PBE run on BaMn2P2 (#139) finished: lattice parameter a = 3.800 Å, c-axis lattice parameter = 12.84 Å, mass density = 5.539 g/cm^3, mean nearest-neighbor separation = 2.486 Å, minimum interatomic distance = 2.276 Å [observed: a = 4.037, c = 13.061 Å]
LDA run on GaAl5P6 (Cm), neutral Al vacancy (site 2 of 5), 36-atom cell (remark: doubtful: the moment doesn't fit the electron count, so bands are partly filled on this k-mesh) finished: computed largest gap near E_F = 1.126 eV, computed energy separation between the highest filled and lowest empty states = 0.000 eV
PBE run on ordered CuIn0.5Al0.5O2 (#164), neutral aluminum-on-indium antisite defect (AlIn), 32-atom cell, from the pure elements (remark: doubtful: it includes the strain energy of another functional's geometry) finished: formation energy E_f = -4.51 eV
MACE-MPA-0 (machine-learned potential) run on Al3BNP3 (Amm2) finished: transverse wave speed c_T in a polycrystalline solid = 4.250 km/s, Debye characteristic temperature from elastic data = 566.9 K